Simulation summary

We ran PBE on NaMnSi2O6 pyroxene and found that its density is 3.48 g/cm^3, its energy above the convex hull of competing phases is 18 meV atom⁻¹ and its atomisation energy per atom is 5.64 eV atom⁻¹. Measurements on it find a density of 3.61 g/cm³ (namansilite (pyroxene)).
When Lu3O3ICl2 (C2/m, no. 12) is calculated with r2SCAN+rVV10, the formation enthalpy is -3.25 eV atom⁻¹.
We ran HSE06 on BaSrBi2O6 (R3) and found that its total magnetic moment per atom is 0.00 μ_B/atom.
When Mn2NiAuSb2 (I-42d, no. 122) is calculated with r2SCAN, the formation enthalpy is -0.30 eV atom⁻¹.
When GeO2 (I-4, no. 82) is calculated with PBE, the volume is 24.4 Å³ per atom. In the lab, GeO2 (P42/mnm) shows a volume of 9.22 Å³/atom (diffraction).
We ran r2SCAN on Be3Al2Si5C8 (P3m1) and found that its formation enthalpy is -0.23 eV atom⁻¹.
When LaIrSb (Pnma) is calculated with HSE06, the theoretical band-gap energy is 0.00 eV.
We ran r2SCAN on Mn2CoAl (F-43m) and found that its maximum atomic magnetic moment μ_max is 3.37 μB, its net magnetization is 0.46 T, its unsigned degree of spin polarisation at EF is 71 % and its ferromagnetic stabilization energy relative to the lowest competing magnetic order is -109 meV per magnetic atom. As measured, it has a saturation moment per atom of 0.4875 μB (polycrystal, 5 K, SQUID).
We ran r2SCAN+U on FeGaN2F6 (Ima2, no. 46) and found that its total magnetic moment per atom is 0.00 μ_B/atom.
When NaB6 (Pm-3m) is calculated with r2SCAN+rVV10, the volume is 10.2 Å³ per atom.
When K3Fe2S4 (P1, no. 1) is calculated with r2SCAN, the theoretical smallest direct gap is 1.32 eV.
When Mn5Fe2S8 (P-42m, no. 111) is calculated with r2SCAN, the energy above the convex hull of competing phases is 35 meV atom⁻¹.
When Na2Zn3Te4 (Ibam, no. 72) is calculated with r2SCAN+rVV10, the density is 4.86 g/cm^3, the energy above the convex hull of competing phases is 89 meV atom⁻¹ and the atomisation energy per atom is 2.56 eV atom⁻¹.
We ran r2SCAN+rVV10 on EuIBr (P3m1) (remark: the magnetic order is undecided) and found that its total magnetic moment per atom is 2.33 μ_B/atom.
When Ga2SiTe (I-42d, no. 122) is calculated with PBE, the density is 4.59 g/cm^3, the energy above the convex hull of competing phases is 35 meV atom⁻¹ and the atomisation energy per atom is 3.21 eV atom⁻¹.
When ZrMn (Pm-3m, no. 221) (spin polarization neglected) is calculated with r2SCAN, the density is 7.59 g/cm^3, the atomisation energy per atom is 4.26 eV atom⁻¹ and the DOS at the Fermi level is 1.146 per eV per atom.